GaSnO3 [P-31m]
functional: GGA-PBEsol
effective mass of electrons: 0.22 m₀

ScB6As7 [R3]
functional: evGW@r²SCAN
theoretical minimum direct band gap: 2.693 eV

C38-type manganese aluminum germanide, (001) plane strained biaxially by -2.25%
functional: HISS
density of states N(E) averaged over approximately E_F ± 0.2 eV: 0.295 states/eV per atom
near-E_F spin polarization: -37.74 %
largest on-site spin moment: 3.471 μB
expt.: unstrained MnAlGe (P4/nmm): ordered moment = 1.4 μB (powder, for Mn, neutron diffraction)

In3AlP2Sb2 [Amm2]
functional: r²SCAN
lattice parameter a: 8.680 Å
lattice parameter b: 8.670 Å
unit cell dimension c: 12.19 Å
mass density: 4.900 g/cm3
nearest-neighbor distance averaged over all atoms: 2.557 Å

Ti2PtNiSi2 [R3m], +2.4% uniaxial strain along [11-20], other dimensions held
functional: HSE
E_onset (α = 10 μm⁻¹): 1.937 eV
reflectance (589 nm): 51.24 %
refractive index at a wavelength of 589 nm: 5.815
optical extinction coefficient at a wavelength of 589 nm: 1.120
refractive index at a wavelength of 193 nm: 2.010
optical extinction coefficient at a wavelength of 193 nm: 2.205

iridium aluminum silicide Ir3Al3Si [R-3m]
functional: HSE
bulk modulus: 218 GPa

HfSi4C3Ge2 [Imm2]
functional: rev-vdW-DF2
density of states N(E) averaged over approximately E_F ± 0.2 eV: 0.240 states/eV per atom

cubic barium titanate
functional: rigid-ion Morse (force field)
energy per atom referenced to the Amm2 structure: 0.00 meV atom⁻¹